| formula | symmetry | case | experiment | functional | remark | result |
|---|---|---|---|---|---|---|
| NiFr2H4 | I4/mmm | pressurized to 1.5 GPa | - | HSE06 | - | theoretical band gap E_g 2.6 eV |
| hcp Co | P63/mmc | -2.4% uniaxial strain parallel to [1-100] | unstrained Co (P63/mmc): band gap 0 eV (a metal, no gap) | HSE06 | - | theoretical band gap E_g 0.0 eV |
| ScSb3S3Te3 | Pm | - | - | r2SCAN+D3(BJ) | - | direction-averaged hole mass m_h (harmonic mean) 0.188 mₑ |
| IrW4Ti5 | P4/mmm | - | - | WC | - | D(E) averaged from about 0.2 eV below to about 0.2 eV above E_F 1.219 states/eV per atom |
| C12H6S6 | C2/c | - | - | HSE06+D3(BJ) | - | conduction-band effective mass 1.80 mₑ |
| Ag3AsO4 | P-43n | - | - | r2SCAN+D4 | - | D(E) averaged from about 0.4 eV below to about 0.4 eV above E_F 0.249 states/eV per atom |
| Mn2CrSe4 | P-42m | - | - | LDA | doubtful: the run may have ended in a false, metastable or unconverged electronic or spin state | net magnetic moment μ 0.8 μB per atom |
| Lu2Sr2BaO6 | I4/mmm | - | - | SCAN+rVV10 | - | conduction-band effective mass 1.12 mₑ |
| SbF3 | Ama2 | - | - | evGW0@PBEsol | - | strong-absorption onset (α = 10 μm⁻¹) 7.608 eV; extinction coefficient k at 589 nm 0.000 |
| Mg3CdBe3S7 | R3m | - | - | r2SCAN | - | theoretical band gap E_g 2.8 eV |
| Ni3Pt3GeSi5 | P4mm | - | - | HSE06 | - | theoretical band gap E_g 0.0 eV |
| KBi2NbO6 | R3 | - | - | DD-PBE0 | - | theoretical band gap E_g 4.4 eV |